DFT results

| Compound | Symmetry | Case | Functional | Remark | V/N [Å³ per atom] | lab value |
|---|---|---|---|---|---|---|
| TiMnRhGe | F-43m | -1.6% biaxial strain in the (001) plane | DFT (r2SCAN) | - | 12.9 | - |
| Ba<sub>2</sub>SrY | No. 65 | - | DFT (LDA) | - | 43.6 | - |
| ordered BCl<sub>1.5</sub>I<sub>1.5</sub> | No. 174 | at 0.5 GPa | optPBE-vdW | - | 33.7 | - |
| B2 MgLa | Pm-3m | - | DFT (r2SCAN) | - | 31.4 | volume 31.17 Å³/atom (diffraction) |
| C15 NbCo<sub>2</sub> | - | +2% biaxial strain in the (001) plane | DFT (r2SCAN) | - | 12.7 | unstrained NbCo2 (Fd-3m): volume 12.95 Å³/atom (diffraction) |
| Al<sub>2</sub>CS | No. 115 | - | PBE0 | - | 15.1 | - |
| ordered Mg<sub>0.2</sub>Hg<sub>0.8</sub>S<sub>0.2</sub>Te<sub>0.8</sub> | No. 44 | -3% uniaxial strain along [001] | N12 | - | 32.3 | - |
| ordered ZnS<sub>0.4</sub>Te<sub>0.6</sub> | No. 44 | - | DFT (r2SCAN) | - | 24.7 | - |
| zinc silicon nitride | No. 160 | at 15 GPa | rev-vdW-DF2 | - | 9.9 | - |
| ScSeF | P4/nmm | - | SCAN+rVV10 | - | 15.1 | - |
| Cu<sub>2</sub>ZnSnS<sub>3</sub>Se | No. 1 | -1% uniaxial strain along [010] | DFT (PBEsol) | - | 20.1 | - |
| Rh<sub>4</sub>CuAl<sub>5</sub> | No. 187 | - | vdW-DF-C09 | - | 14.0 | - |
| ordered In<sub>0.5</sub>Ga<sub>1.5</sub>SSe<sub>2</sub> | No. 1 | - | DFT (r2SCAN) | - | 25.5 | - |
| ordered TiRh<sub>2</sub>Si<sub>0.5</sub>Ge<sub>0.5</sub> | No. 65 | +1.5% biaxial strain in the (001) plane | OFR2 | - | 14.0 | - |
| Ta<sub>3</sub>P<sub>5</sub> | No. 63 | - | PET-OMat-S (machine-learned potential) | doubtful: this method may have relaxed the cell to another structure than the given one | 19.1 | - |
| CuSc2O | R3m | - | DFT (PBEsol) | - | 14.2 | - |
| Y3Au2Ga | P4/mmm | - | DFT (PBEsol) | - | 22.3 | - |
| CdNbIr<sub>2</sub> | No. 123 | - | vdW-DF-C09 | - | 16.2 | - |
| TaNi2P2 | P-3m1 | - | hybrid DFT (HSE06) | - | 13.3 | - |
| Ta<sub>2</sub>Nb<sub>2</sub>Co | No. 139 | - | DFT (PBEsol) | doubtful: it relaxed to a cell whose proportions differ from the given one's by over 8% | 16.0 | - |
| titanium ditelluride | No. 139 | - | rVV10 | - | 26.3 | TiTe2 (P-3m1): volume 26.76 Å³/atom (diffraction) |
| Ti<sub>4</sub>Cr | No. 87 | -3% biaxial strain in the (001) plane | DFT (r2SCAN) | - | 15.4 | - |
| ZnSb<sub>2</sub> | No. 98 | - | DFT (r2SCAN) | - | 27.9 | - |
| Au<sub>5</sub>Sn<sub>2</sub> | No. 123 | - | DFT (PBEsol) | - | 19.9 | - |